Simulation summary

SrRuO3 (P4/mmm, no. 123) was studied in DFT (r2SCAN), where its calculated band gap equals 0.0 eV. In the lab, SrRuO3 (phase not stated) shows a band gap of 0 eV (metallic, no gap). Within SevenNet-0 (machine-learned potential), Sr2HfSnO6 (Fm-3m, no. 225) is found to have a volume per atom of 14 Å3/atom. Within DFT (PBEsol), Cs4CdPb3Br12 (Im-3m, no. 229) ((001) biaxial strain, ε = +1.2%) is found to have a volume per atom of 39 Å3/atom. Within HSE06@PBE, CLYC (Cs2LiYCl6) (uniaxial strain ∥ [001]: -1.6%) is found to have a calculated band gap of 6.5 eV. As measured, unstrained Cs2LiYCl6 (Fm-3m) has a band gap of 7.5 eV (estimate from optical spectroscopy).